First-principles data

hexagonal GaPdV (P-62m) by LAK => density of states within about 0.2 eV of the Fermi level 0.667 states/eV per atom, spin polarisation near the Fermi level 55.33 %, largest spin moment on one atom 1.741 μB
Ba3OS2 (P-3m1) by WC => mean electron mass 0.46 m_e
monoclinic sodium nickel oxide (P2_1/c) by BEEF-vdW => net moment 0.25 μB/atom
Fr2S3 (Cmc21) by r2SCAN+D3(BJ)-ATM+SOC => mean electron mass 0.65 m_e
hexagonal Al3Pd2Sc3Si (P-62m) by PET-OMAD-S (machine-learned potential) => volume 17.2 Å³/atom
tetragonal AlInCdTe4 (I-4), constrained to the ZnInAlTe4 lattice by DFT-PBEsol (remark: without LO-TO splitting) => top optical phonon 320 cm-1
tetragonal CZTS (I-42m) by DFT-HSE06 => theoretical band gap 1.20 eV
tetragonal RhFr2F5 (P4/mmm), (001) biaxial strain, ε = -3% by DFT-r2SCAN => largest spin moment on one atom 0.000 μB, energy relative to the unstrained cell 5.685 meV/atom, mean in-plane stress, positive in tension -1.371 GPa
IrGe (P4/nmm) by MACE-MPA-0 (machine-learned potential) (remark: doubtful: the cell is unstable against strain in DFT) => elastic constant C11 187.8 GPa, elastic constant C12 219.4 GPa, elastic constant C13 153.8 GPa, elastic constant C33 278.9 GPa, elastic constant C44 61.78 GPa
Zn3SSe2 (I-4m2), +1.6% biaxial strain in the (001) plane by DFT-r2SCAN => volume 21.9 Å³/atom
Na2CdSiSe2Te2 (C2), on the lattice of Ag2CdSiSe2Te2 by DFT-HSE06 => theoretical band gap 1.97 eV
tetragonal Sr4GeS5 (I4) by optB88-vdW (remark: doubtful) => mean electron mass 0.44 m_e
trigonal OsCa2O6 (P-3) by r2SCAN+D3(BJ)-ATM => mean electronic relative permittivity 7.137, long-wavelength refractive index (mean over directions) 2.672
tetragonal B2NP (I-42d), (001) biaxial strain, ε = -1.2% by SOGGA11 => energy relative to the unstrained cell 4.385 meV/atom, mean in-plane stress, positive in tension -6.863 GPa
NaKZnS2 (P3m1) by DFT-r2SCAN => mean electron mass 0.18 m_e
orthorhombic gallium(III) sulfide (Imm2), (001) biaxial strain, ε = +1% by evGW0@r2SCAN => theoretical smallest direct gap 3.332 eV; vs experimental value: unstrained Ga2S3 (Cc): band gap 3.2 eV
tetragonal Ga2Fe2YC (P4/mmm), (001) biaxial strain, ε = -3% by DFT-r2SCAN => lowest optical phonon at the zone centre (negative if imaginary) 131.9 cm⁻¹
monoclinic Al2Cu2Te3Se (C2) by vdW-DF-cx (remark: doubtful: it includes the strain energy of another functional's geometry) => energy of formation -0.35 eV/atom
trigonal SrLi2S2 (P-3m1) by mBEEF => theoretical smallest direct gap 4.592 eV
rhombohedral GaInO3 (R3c), (0001) biaxial strain, ε = +1.5% by PET-MAD-S 1.6 (machine-learned potential) => mean lattice thermal conductivity at 300 K 9.109 W/(m K), lattice thermal conductivity across the c axis at 300 K 8.895 W/(m K), lattice thermal conductivity along the c axis at 300 K 9.536 W/(m K), mean lattice thermal conductivity at 300 K with a single isotope of each element 9.132 W/(m K)
monoclinic GaInSTe (Pm), biaxially strained by +2% in the (001) plane, cell otherwise fixed by DFT-HSE06 => theoretical smallest direct gap 1.780 eV
BiNbO4 (C2/c), +2% biaxial strain in the (001) plane by DFT-HSE06 => theoretical smallest direct gap 4.057 eV; vs experimental value: BiNbO4 (P-1): optical gap 3.36 eV (at an unstated temperature, by diffuse reflectance, on a polycrystal)
Ti4NbMo3N4 (I4mm) by DFT-r2SCAN => energy of formation -1.18 eV/atom
AsNS2F6 (C2/m), at 1 GPa by PET-OMat-S+D3(BJ) (machine-learned potential) => lowest optical phonon at the zone centre (negative if imaginary) 55.24 cm⁻¹